DFT-r2SCAN run on Si2CGe (Pmm2), In substituting for Si (next to 2 C), 1 in 16 finished: near-Fermi-level density of states (DOS, window half-width ≈ 0.4 eV) = 0.136 states/eV per atom
DFT (LDA) run on NiAs-type SnCu (P63/mmc), Au substituting for Cu, 25% Au finished: near-Fermi-level density of states (DOS, window half-width ≈ 0.4 eV) = 0.320 states/eV per atom
WC run on PtNiSi2 (Pm) finished: near-Fermi-level density of states (DOS, window half-width ≈ 0.4 eV) = 0.296 states/eV per atom
DFT-PBE run on ZrNbFe4 (F-43m), point defect Zr_Fe⁰, 24-site supercell finished: near-Fermi-level density of states (DOS, window half-width ≈ 0.4 eV) = 1.168 states/eV per atom, spin polarization P close to the Fermi level = -9.42 %, maximum local spin moment = 1.611 μB
r2SCAN+rVV10 run on MoP (P3m1), point defect V_P⁰, 36-site supercell finished: near-Fermi-level density of states (DOS, window half-width ≈ 0.4 eV) = 0.486 states/eV per atom
DFT-r2SCAN run on HfTiW4 (F-43m) finished: near-Fermi-level density of states (DOS, window half-width ≈ 0.4 eV) = 0.423 states/eV per atom
DFT-PBEsol run on HfTaCN (P1), point defect V_C⁰ (next to 1 Hf and 5 Ta), 24-site supercell finished: near-Fermi-level density of states (DOS, window half-width ≈ 0.4 eV) = 0.337 states/eV per atom
optB88-vdW run on NbMoS2Se2 (P3m1), point defect V_Se⁰ (site 2 of 4), 36-site supercell finished: near-Fermi-level density of states (DOS, window half-width ≈ 0.4 eV) = 0.471 states/eV per atom
GFN1-xTB (tight binding) run on SnGe7 (P-43m), neutral Sn vacancy, 32-atom cell finished: near-Fermi-level density of states (DOS, window half-width ≈ 0.4 eV) = 0.298 states/eV per atom
rSCAN run on Ta2W2Ge3Si5 (Pm), point defect Al_Si (site 4 of 5), x_Al = 10% finished: near-Fermi-level density of states (DOS, window half-width ≈ 0.4 eV) = 0.250 states/eV per atom
DFT (LDA) run on Sn3Ge7 (Cm) finished: near-Fermi-level density of states (DOS, window half-width ≈ 0.4 eV) = 0.086 states/eV per atom
DFT-PBE run on Fe2PtNi (Cmmm), Co substituting for Ni, 12.5% Co finished: near-Fermi-level density of states (DOS, window half-width ≈ 0.4 eV) = 0.800 states/eV per atom, spin polarization P close to the Fermi level = -48.54 %, net magnetic moment of the simulation cell (spin only) = 53.19 μB, maximum local spin moment = 2.778 μB
DFT-PBE run on Fe3Co3Si2 (R3m), As substituting for Si (next to 5 Co and 3 Fe), 25% As (remark: doubtful) finished: near-Fermi-level density of states (DOS, window half-width ≈ 0.4 eV) = 0.568 states/eV per atom, spin polarization P close to the Fermi level = -21.60 %
DFT-PBE run on hexagonal Ta5Si3 finished: near-Fermi-level density of states (DOS, window half-width ≈ 0.4 eV) = 0.610 states/eV per atom
DFT-PBEsol run on Hf2Mn (Fd-3m), point defect V_Hf⁰ (14-fold site), 24-site supercell finished: near-Fermi-level density of states (DOS, window half-width ≈ 0.4 eV) = 1.026 states/eV per atom, spin polarization P close to the Fermi level = -11.10 %, net magnetic moment of the simulation cell (spin only) = 4.371 μB, maximum local spin moment = 1.519 μB
rev-vdW-DF2 run on TiMo3S8 (P-6m2), point defect V_S⁰ (site 4 of 4), 36-site supercell finished: near-Fermi-level density of states (DOS, window half-width ≈ 0.4 eV) = 0.204 states/eV per atom
DFT-PBEsol run on Ti3Hf2C2N3 (R3m), point defect Zr_Hf (site 1 of 2), substituted fraction x = 1/8 finished: near-Fermi-level density of states (DOS, window half-width ≈ 0.4 eV) = 0.304 states/eV per atom
DFT-r2SCAN run on Nb2WMoS8 (P-6m2), point defect Sb_S (site 1 of 4), substituted fraction x = 1/24 finished: near-Fermi-level density of states (DOS, window half-width ≈ 0.4 eV) = 0.355 states/eV per atom
DFT-r2SCAN run on Ni (Fm-3m) finished: near-Fermi-level density of states (DOS, window half-width ≈ 0.4 eV) = 1.195 states/eV per atom, spin polarization P close to the Fermi level = -74.14 %, maximum local spin moment = 0.770 μB; vs experimental value: ordered moment 0.6 μB (for Ni, reduced to saturation at 0 K)
DFT-PBEsol run on Ni2CuAg3 (Amm2) (remark: doubtful) finished: near-Fermi-level density of states (DOS, window half-width ≈ 0.4 eV) = 0.772 states/eV per atom
DFT-PBEsol run on ScTiN2 (P4/mmm) finished: near-Fermi-level density of states (DOS, window half-width ≈ 0.4 eV) = 0.283 states/eV per atom
DFT (LDA) run on GeCSi10 (Cm) finished: near-Fermi-level density of states (DOS, window half-width ≈ 0.4 eV) = 0.090 states/eV per atom, formation energy referenced to the C2/m phases of GeSi5 and CSi5 = -2.054 meV per atom
rVV10 run on Ge3Bi2Te6 (Cm), In substituting for Ge (site 2 of 3), 1 in 9 finished: near-Fermi-level density of states (DOS, window half-width ≈ 0.4 eV) = 0.217 states/eV per atom
rVV10 run on Ti2CTe2 (I4/mmm), point defect Sb_Te, substituted fraction x = 1/10 finished: near-Fermi-level density of states (DOS, window half-width ≈ 0.4 eV) = 0.731 states/eV per atom